Computed values

We ran GGA-PBE on FeAg in R-3m and found that its atomic volume is 15.1 Å³ per atom.
When Pb3SSe2 in P-3m1 is calculated with MACE-MPA-0 (machine-learned potential), the atomic volume is 29.2 Å³ per atom.
When SiPSe<sub>3</sub> in P2<sub>1</sub>/c is calculated with vdW-DF2 (remark: doubtful: it relaxed to a cell whose proportions differ from the given one's by over 8%), the atomic volume is 28.0 Å³ per atom.
We ran Tersoff (force field) on SiGe in Imm2 and found that its atomic volume is 21.3 Å³ per atom.
When β-Ti3Au in Pm-3n (-1% biaxial strain in the (001) plane) is calculated with r²SCAN, the atomic volume is 16.2 Å³ per atom. Experimentally, unstrained Ti3Au (Pm-3n) has a volume of 16.54 Å³/atom (diffraction).
When cubic CsGeBr3 in Pm-3m is calculated with r²SCAN, the atomic volume is 34.3 Å³ per atom.
When WMoAl<sub>4</sub> intermetallic in F222 is calculated with GGA-PBE, the atomic volume is 15.4 Å³ per atom.
We ran GGA-PBEsol on Ba<sub>2</sub>FeMoSe<sub>6</sub> (barium iron molybdenum selenide) in I4/m (under 1.5 GPa pressure) (remark: doubtful) and found that its atomic volume is 23.9 Å³ per atom.
We ran GGA-PBEsol on GaTa intermetallic in Cmmm and found that its atomic volume is 16.2 Å³ per atom.
When B20 CoGe in P213 is calculated with WC, the atomic volume is 12.1 Å³ per atom.
We ran optB88-vdW on InTe-I and found that its atomic volume is 34.3 Å³ per atom. Measurements on InTe (Fm-3m) find a volume of 29.22 Å³/atom (diffraction).
When Ni<sub>2</sub>Ge (nickel germanide) in P6<sub>3</sub>/mmc (under 6 GPa pressure) is calculated with GGA-PBEsol, the atomic volume is 11.1 Å³ per atom.